Computed values

Q: What does DFT (r2SCAN) give for gallium (Cmcm, #63)?
A: The volume per atom is 18 Å³/atom.
When it is measured, the volume is 18.68 Å³/atom (257 K, diffraction).

Q: What does r²SCAN shifted to the HSE06 gap give for ordered Ga0.5Al1.5O3 (R-3, #148)?
A: The real part of the refractive index at 589 nm with the electric field perpendicular to c is 1.78 and the RI at 589 nm (along c) is 1.76.

Q: What does hybrid DFT (HSE06) give for MnSrCsI6 (P1, #1)?
A: The calculated Eg is 2.0 eV.

Task: estimate the r²SCAN+U result for Sr2Fe2P3O12F2 (P-1, #2).
Answer: P–O nearest-neighbor distance 1.50 Å, Fe–O nearest-neighbor distance 1.88 Å, Fe–F nearest-neighbor distance 2.08 Å, Sr–O nearest-neighbor distance 2.47 Å and Sr–F nearest-neighbor distance 2.51 Å

Task: estimate the DFT (r2SCAN) result for Ti3NiPd3As4 (Pm).
Answer: Ni–As nearest-neighbor distance 2.34 Å, Pd–As nearest-neighbor distance 2.41 Å and Ti–As nearest-neighbor distance 2.52 Å

Task: estimate the DFT (r2SCAN) result for calcium cyanamide (R-3m, #166).
Answer: Pugh ratio (K/G) 3.95, longitudinal sound velocity 6.63 km/s, transverse sound velocity 2.88 km/s, Debye sound velocity vD 3.26 km/s, Debye temperature TD 398 K and minimum lattice contribution to the thermal conductivity 1.2 W/mK

Task: estimate the DFT (r2SCAN) result for Cs2PdCl2F4 (I4/mmm).
Answer: electron effective mass m* 0.95 m₀

Task: estimate the DFT (r2SCAN) result for AlTi5Sb2 (I4/mcm, #140).
Answer: average partial charge on titanium by Bader partitioning 0.93 e, average partial charge on aluminum by Bader partitioning -1.24 e and average partial charge on antimony by Bader partitioning -1.71 e

Q: What does DFT (r2SCAN) give for Al2ZnPd5 (I4/mmm, #139)?
A: The principal EFG component Vzz at the Al site is -0.62 ×10²¹ V/m², the asymmetry parameter of the electric field gradient at Al is 0.00, the abs(CQ) for Al is 2.18 MHz and the maximum aluminum nuclear quadrupole resonance (NQR) frequency is 0.655 MHz.

Q: What does DFT (r2SCAN) give for scandium hydroxide (R-3, #148)?
A: The hull distance is 0.0 meV per atom, the E_coh is 4.86 eV per atom and the ρ_calc is 2.63 g/cm3.
In experiments on Sc(OH)3 (Im-3), the density is 2.65 g/cm³.

Q: What does r²SCAN+U give for titanium(III) sulfate (P-1, #2)?
A: The effective density of states at the valence band edge at 300 K is 4.5e+20 per cm³, the separation of the two highest valence bands in the VBM spin channel is 0.00 eV and the energy spacing ΔE between the α- and β-spin valence-band tops is 2.48 eV.

Q: What does DFT (r2SCAN) give for Ag3O (P-31m, #162)?
A: The optical dielectric constant (real part, 633 nm) is 8.1 and the imaginary part of the dielectric function at 633 nm is 11.

Task: estimate the r²SCAN+rVV10 result for Zn(NO3)2·2H2O (P2_1/c, #14).
Answer: 46 component of the elastic stiffness tensor in Voigt notation 2.0 GPa

Q: What does DFT (r2SCAN) give for Sn2CuPd4Sr (R-3m, #166)?
A: The principal EFG component Vzz at the Sr site is -2.97 ×10²¹ V/m², the asymmetry parameter of the electric field gradient at Sr is 0.00, the abs(CQ) for Sr is 21.9 MHz, the maximum strontium nuclear quadrupole resonance (NQR) frequency is 3.65 MHz, the principal EFG component Vzz at the Cu site is -1.36 ×10²¹ V/m² and the asymmetry parameter of the electric field gradient at Cu is 0.00.

Task: estimate the DFT (r2SCAN) result for Ba3MgSb2O9 (P63/mmc).
Answer: electron effective mass m* 0.42 m₀

Q: What does DFT (r2SCAN) give for Sc3Ni3Zn8 (Immm)?
A: The N(EF) is 0.53 per eV per atom.

Task: estimate the r²SCAN shifted to the HSE06 gap result for Bi2Y2O7 (Cm, #8).
Answer: long-wavelength index of refraction 2.19, ε∞ 4.82, optical constant n at 589 nm 2.31, long-wavelength refractive-index anisotropy 0.110, birefringence Δn at 589 nm 0.137 and Abbe number Vd 10

Task: estimate the DFT (r2SCAN) result for UNpN4 (R-3m).
Answer: DOS(EF) (with SOC) 0.58 per eV per atom

Q: What does r²SCAN+rVV10 give for Tl2UTe3 (C2/m)?
A: The magnitude of the U spin magnetic moment with spin-orbit coupling is 2.09 μ_B.

Q: What does r²SCAN+U give for CuAg2HF6 (Pmn2_1, #31)?
A: The hull distance is 48 meV per atom and the ρ_calc is 5.03 g/cm3.

Task: estimate the DFT (r2SCAN) result for Au3AgCa2Ge4 (P-4m2, #115).
Answer: Au–Ge nearest-neighbor distance 2.48 Å, Ag–Ge nearest-neighbor distance 2.63 Å and Ca–Ge nearest-neighbor distance 3.28 Å

Task: estimate the DFT (r2SCAN) result for AlCuIrMg3Y3 (P-6, #174).
Answer: n(Al 3p) per atom summed over filled states 2.8 and normalized first moment of the occupied Al 3p projected density of states about EF -1.62 eV

Q: What does r²SCAN+rVV10 give for PuSrRbBr6 (P-31c, #163)?
A: The net magnetization is 0.16 T.

Q: What does r²SCAN+rVV10 give for Hg5Te4S (R3m)?
A: The principal EFG component Vzz at the S site is -3.47 ×10²¹ V/m², the asymmetry parameter of the electric field gradient at S is 0.00, the abs(CQ) for S is 5.83 MHz and the maximum sulfur nuclear quadrupole resonance (NQR) frequency is 2.91 MHz.

Q: What does r²SCAN+rVV10 give for AuLa4Br5 (C2/m, #12)?
A: The CIE 1976 lightness is 48, the a* value is 16, the b* is 1 and the CIELAB chroma is 16.

Task: estimate the DFT (r2SCAN) result for FeCo2Ir (Fm-3m).
Answer: N(EF) 0.82 per eV per atom

Q: What does DFT (r2SCAN) give for Al2NiCo (P4/mmm, #123)?
A: The N(EF) is 0.25 per eV per atom.

Q: What does r²SCAN+rVV10 shifted to the HSE06 gap give for Pa2RbBr8 (P-1, #2)?
A: The long-wavelength index of refraction is 2.57, the ε∞ is 6.62, the optical constant n at 589 nm is 1.81, the long-wavelength refractive-index anisotropy is 1.392, the birefringence Δn at 589 nm is 0.528 and the direct optical absorption onset E_onset at 1 μm⁻¹ is 0.81 eV.

Task: estimate the r²SCAN+U shifted to the HSE06 gap result for VCaF5 (C2/c, #15).
Answer: direct optical absorption onset E_onset at 1 μm⁻¹ 6.29 eV, calculated absorption threshold measured from the band-gap energy 2.62 eV, direct optical absorption onset E_onset at 10 μm⁻¹ 6.34 eV, α_direct at λ = 589 nm 0.00 per μm and ideal solar cell efficiency η (thickness L = 0.5 μm, direct absorption) 0.1 %

Q: What does r²SCAN+rVV10 give for Zn3SrBa (Cmcm, #63)?
A: The Im ε_inter at ħω = 3 eV is 3.6 and the Im ε_inter at ħω = 5 eV is 3.2.

Q: What does r²SCAN+rVV10 give for Pb2ScInBr8 (P2/m)?
A: The formation enthalpy is -1.2 eV per atom.

Task: estimate the DFT (r2SCAN) result for PdMgSc (Cmcm, #63).
Answer: N(EF) 0.68 per eV per atom